Compound  Symmetry  expt.  Method  Remark  Result
ScCrGe2  Pbam  -  r2SCAN  -  maximum on-site magnetic moment 2.74 Bohr magnetons; μ_0M 0.00 T; absolute DOS spin polarization at E_F 0.00 %; energy gain of the FM state over the most stable alternative spin configuration -115 meV per magnetic atom
Zn7NiHf8F48  R-3, rhombohedral  -  PBE0  the magnetic order is undecided  maximum on-site magnetic moment 1.79 Bohr magnetons; μ_0M 0.02 T
Ca2Mn2C2N  C2/m, monoclinic  -  r2SCAN  -  maximum on-site magnetic moment 1.79 Bohr magnetons; μ_0M 0.00 T; absolute DOS spin polarization at E_F 0.00 %; energy gain of the FM state over the most stable alternative spin configuration -148 meV per magnetic atom
perovskite CaMnO3  Pnma, orthorhombic  ordered moment = 2.75 μB (orthorhombic perovskite, for Mn)  r2SCANh  -  maximum on-site magnetic moment 2.49 Bohr magnetons; μ_0M 0.00 T; energy gain of the FM state over the most stable alternative spin configuration -35 meV per magnetic atom
Cs3SrEu4Mo8O32  F222  -  r2SCAN  the magnetic order is undecided  maximum on-site magnetic moment 6.14 Bohr magnetons; μ_0M 0.38 T; absolute DOS spin polarization at E_F 100 %; energy gain of the FM state over the most stable alternative spin configuration 0.0 meV per magnetic atom
Ag7MgAu8F32  I422  -  PBE0  -  maximum on-site magnetic moment 0.07 Bohr magnetons; μ_0M 0.02 T
(SF6)7(PF6)  Im-3m  -  rev-vdW-DF2  the magnetic order is undecided  maximum on-site magnetic moment 0.14 Bohr magnetons; μ_0M 0.01 T; absolute DOS spin polarization at E_F 81 %
Y3BiO  Pm-3m, cubic  -  r2SCAN+rVV10  the magnetic order is undecided  maximum on-site magnetic moment 0.08 Bohr magnetons; μ_0M 0.09 T; absolute DOS spin polarization at E_F 3 %
WMoO4  Cmmm, orthorhombic  -  r2SCAN+U  -  maximum on-site magnetic moment 1.74 Bohr magnetons; μ_0M 0.66 T; energy gain of the FM state over the most stable alternative spin configuration 18 meV per magnetic atom
rock-salt CrN  Fm-3m  ordered moment = 2.4 μB (for Cr, in the orthorhombic phase below the Néel point, by neutron diffraction)  r2SCAN+U  -  maximum on-site magnetic moment 2.45 Bohr magnetons; μ_0M 0.00 T; energy gain of the FM state over the most stable alternative spin configuration -197 meV per magnetic atom
ScW12Mo11O48  Cmmm  -  r2SCAN+U  -  maximum on-site magnetic moment 1.74 Bohr magnetons; μ_0M 0.62 T; energy gain of the FM state over the most stable alternative spin configuration 3 meV per magnetic atom
Zn2FeAl3O8  R-3m, rhombohedral  -  r2SCAN  -  maximum on-site magnetic moment 3.93 Bohr magnetons; μ_0M 0.00 T; energy gain of the FM state over the most stable alternative spin configuration -19 meV per magnetic atom